First-principles data

Crystal, Space group, System, Functional, Remark, Result, measured
Sc2Se2S, Fddd, -, DFT (r2SCAN), -, D_calc 4.01 g cm⁻³; formation energy with respect to competing phases 5 meV per atom; atomization energy per atom 5.25 eV atom⁻¹, -
Co7Zn, P-6m2, -, DFT (r2SCAN), -, shear modulus G 86 GPa; elastic modulus (E) 227 GPa, -
Er2FeCo2, Immm, -, DFT (r2SCAN), -, shear modulus G 30 GPa; elastic modulus (E) 82 GPa, -
C15 LaIr2, -, -, DFT (r2SCAN), -, cell volume per atom 19.0 Å^3/atom, volume = 18.92 Å³/atom (diffraction)
wurtzite zinc oxide, P63mc, -, DFT (r2SCAN), -, shear modulus G 42 GPa; elastic modulus (E) 115 GPa, "shear modulus = 45.6 GPa (polycrystal, 298 K, density 5700 kg/m3, read from graph), Young's modulus = 123.5 GPa (polycrystal, 298 K)"
HfNb6Mo2(11-3), C2/m, -, DFT (r2SCAN), -, electron work function 4.52 eV, -
hexagonal zinc selenide, -, -, DFT (r2SCAN), -, bulk modulus B 65 GPa, ZnSe (F-43m): bulk modulus = 61.8 GPa
Fe3SnSi2, P6/mmm, -, DFT (r2SCAN), -, maximum local magnetic moment 2.17 Bohr magnetons; magnetization 0.00 T; spin polarization ratio at the Fermi energy (absolute value) 0.00 %; energy of the lowest non-ferromagnetic order relative to the ferromagnetic state -31 meV per magnetic atom, -
Mn3Ge2, R-3m, -, r²SCAN+DMFT at 600 K with a fixed double counting, -, "minimum of the magnetic-ion character at the VBM and at the CBM (DMFT, 0 if gapless or if the gap is set by a wide band) 0.00 %; site-averaged persistent magnetic moment μ_Mn in DMFT 2.05 Bohr magnetons", -
ferrous pyrophosphate (Fe2P2O7), P-1, -, r²SCAN+U, -, ΔEf -2.23 eV atom⁻¹, -
Ti3Se4, P63/m, -, DFT (r2SCAN), -, D_calc 5.00 g cm⁻³; formation energy with respect to competing phases -31 meV per atom; atomization energy per atom 4.82 eV atom⁻¹; density of states at the Fermi level 0.38 per eV per atom, -
YCo6Ga6, Immm, -, DFT (r2SCAN), -, bulk modulus B 137 GPa, -
Bi2MgSnO6, R3, -, hybrid DFT (HSE06), -, calculated band-gap energy 4.25 eV, -
FeRh3Al4(111), P4/mmm, -, DFT (r2SCAN), -, surface energy per unit area 2.26 J m⁻², -
strontium pyrotantalate (Sr2Ta2O7), P21/c, -, DFT (r2SCAN), -, D_calc 7.02 g cm⁻³; formation energy with respect to competing phases -12 meV per atom; atomization energy per atom 6.91 eV atom⁻¹, -
NaFe6Ge6, Immm, -, DFT (r2SCAN), -, bulk modulus B 122 GPa, -
Zr2V2C3, C2/m, "double counting: fixed, bands: pbesol, kelvin: 600", "PBEsol+DMFT at 600 K with a fixed double counting, paramagnetic", -, calculated paramagnetic-phase band gap from dynamical mean-field theory 0.0 eV; mass enhancement m*/m from DFT+DMFT 1.13; DMFT Sommerfeld coefficient Cel/T per formula unit 8.3 mJ/(mol K²); largest long-lived local moment along one axis in paramagnetic DMFT 0.09 Bohr magnetons; largest unscreened (instantaneous) local moment along one axis within DMFT 1.74 Bohr magnetons, -
TiPt8, I4/mmm, -, the RPA on formation and cohesion (on r²SCAN's orbitals), -, cohesive energy in the random-phase approximation 5.95 eV atom⁻¹, -
Hf2TcCo, Fm-3m, -, DFT (r2SCAN), -, D_calc 12.98 g cm⁻³; formation energy with respect to competing phases -14 meV per atom; atomization energy per atom 6.46 eV atom⁻¹; density of states at the Fermi level 0.33 per eV per atom, -
VNi15Sn4, P4/mmm, -, DFT (r2SCAN), -, ΔEf -0.15 eV atom⁻¹, -
Mn3Co4Al, I4/mmm, -, DFT (r2SCAN), -, ΔEf -0.23 eV atom⁻¹, -
Ba2Cu6P5, I4/mmm, (105) surface, DFT (r2SCAN), -, surface energy per unit area 0.72 J m⁻², -
Ti3GeO8(111), C222, -, DFT (r2SCAN), -, surface energy per unit area 0.83 J m⁻², -
BaRh2Si9, C2/c, -, hybrid DFT (HSE06), -, calculated band-gap energy 0.34 eV, -
SrPdIn3(101), Pnma, -, DFT (r2SCAN), -, surface energy per unit area 0.72 J m⁻², -
perovskite CrPuO3, -, -, r²SCAN+U, the magnetic order is undecided, maximum local magnetic moment 4.42 Bohr magnetons; magnetization 1.02 T; energy of the lowest non-ferromagnetic order relative to the ferromagnetic state -46 meV per magnetic atom, -
ordered LiTe0.5S1.5(001), P21/c, -, r²SCAN+rVV10, -, surface energy per unit area 0.36 J m⁻², -
CdSbP(010), C2, -, r²SCAN+rVV10, -, surface energy per unit area 0.64 J m⁻², -
Ba3WN4, Pbca, -, AMSET (on r²SCAN's bands), -, electron mobility in the cell 8.6 cm2/V·s; μh in the photovoltaic cell 0.4 cm2/V·s, -
Fe5Si2B, I4/mcm, -, DFT (r2SCAN), -, maximum local magnetic moment 2.34 Bohr magnetons; magnetization 0.00 T; spin polarization ratio at the Fermi energy (absolute value) 0.00 %; energy of the lowest non-ferromagnetic order relative to the ferromagnetic state -5 meV per magnetic atom, -
AgBiSCl2, Cmcm, -, r²SCAN+rVV10, -, bulk modulus B 48 GPa, -
BaSrYWO6, P-1, -, DFT (r2SCAN), -, maximum local magnetic moment 0.46 Bohr magnetons; magnetization 0.08 T; energy of the lowest non-ferromagnetic order relative to the ferromagnetic state 6 meV per magnetic atom, -